- σ-Ta2Al (P42/mnm), -0.5% uniaxial strain along [110]: EAM (force field) average volume per atom 18.1 Å3/atom
- PdAu$_{3}$Cu (P3m1): DFT (PBE) average volume per atom 18.9 Å3/atom
- ordered W$_{0.75}$Mo$_{0.25}$Si$_{2}$ (P2/m), -3% biaxial strain in the (010) plane: r2SCAN meta-GGA average volume per atom 12.8 Å3/atom
- IrO2 (P42/mnm), at 2 GPa: DFT (PBEsol) average volume per atom 10.5 Å3/atom [experiment: IrO2 (P42/mnm) at ambient pressure: volume = 10.68 Å³/atom (diffraction)]
- LuIn3 (Pm-3m): r2SCAN meta-GGA average volume per atom 23.8 Å3/atom [experiment: volume = 23.59 Å³/atom (diffraction)]
- Li$_{2}$AuSn (F-43m), at 4.5 GPa: SCAN average volume per atom 15.5 Å3/atom [experiment: Li2AuSn (F-43m) at ambient pressure: volume = 16.68 Å³/atom (diffraction)]
- SiO$_{2}$ (C222$_{1}$), -1.5% biaxial strain in the (100) plane: r2SCAN meta-GGA average volume per atom 14.4 Å3/atom [experiment: unstrained SiO2 (C2221): volume = 15.08 Å³/atom (diffraction)]
- ordered Mg$_{0.5}$Zn$_{0.5}$O (I-42d): DFT (PBEsol) average volume per atom 11.9 Å3/atom
- BaSrLaRuO6 (R3): DFT (PBE) average volume per atom 15.6 Å3/atom
- YGa$_{3}$ (Pm-3m): optB88-vdW average volume per atom 19.6 Å3/atom
- SnSi2C3 (P3m1): DFT (PBEsol) average volume per atom 12.5 Å3/atom
- Fe$_{9}$PtSn$_{2}$ (Cmmm), +3.6% uniaxial strain along [100]: MACE-MPA-0 (machine-learned potential) average volume per atom 13.8 Å3/atom
- ordered Sn$_{0.25}$Si$_{0.75}$S$_{2}$ (C2): revPBE+D3(BJ) (remark: doubtful: it relaxed to a cell whose proportions differ from the given one's by over 8%) average volume per atom 21.7 Å3/atom
- Mg$_{2}$ZnO$_{3}$ (C2/m): rigid-ion Morse (force field) average volume per atom 9.4 Å3/atom
- Ni$_{3}$AsO$_{4}$F$_{3}$ (R3): PBE+U average volume per atom 15.0 Å3/atom
- demicheleite-(Cl) (BiSCl) (Pnma): DFT-LDA average volume per atom 24.3 Å3/atom [experiment: volume = 25.79 Å³/atom (diffraction)]